First-principles data

With r2SCAN meta-GGA, we obtain for orthorhombic PbHg3CdSe5 [Imm2, No. 44] a mean electron mass of 0.12 electron masses. Calculations on tetragonal IrFeYSi2 [I-4m2, No. 119] (+2% (001) biaxial strain) with MACE-MPA-0 (machine-learned potential) yield a volume of 16.3 Å³ per atom. Calculations on elpasolite Cs2NaYBr6 [Fm-3m] with PBE0@PBE yield a calculated smallest direct gap of 6.457 eV. In the lab, unstrained TiSe2 (P-3m1) shows a volume of 21.60 Å³/atom (diffraction). With DFT-LDA, we obtain for 1T-titanium diselenide [P-3m1, No. 164] (ε_[11-20] = -0.75%, uniaxial) a volume of 20.2 Å³ per atom. With DFT-LDA, we obtain for monoclinic Ta4HfC3N [Cm, No. 8] (ε_[100] = -0.5%, uniaxial) a density of states within about 0.2 eV of the Fermi level of 0.429 states/eV per atom. Calculations on LiAgIn2Se4 [I-4] (-1% biaxial strain in the (100) plane) with HSE06 hybrid DFT yield a calculated band gap of 1.81 eV. With DFT (PBEsol), we obtain for hexagonal Cu6GdLaCa [P6_3/mmc, No. 194] a density of states within about 0.4 eV of the Fermi level of 0.710 states/eV per atom, a spin polarisation near the Fermi level of -14.09 %, a highest zone-centre vibration of the computed cell of 229.8 cm⁻¹ and a largest spin moment on one atom of 7.034 μB. Calculations on rhombohedral GaCrF6 [R-3, No. 148] with DFT (PBEsol) yield a volume of 11.7 Å³ per atom.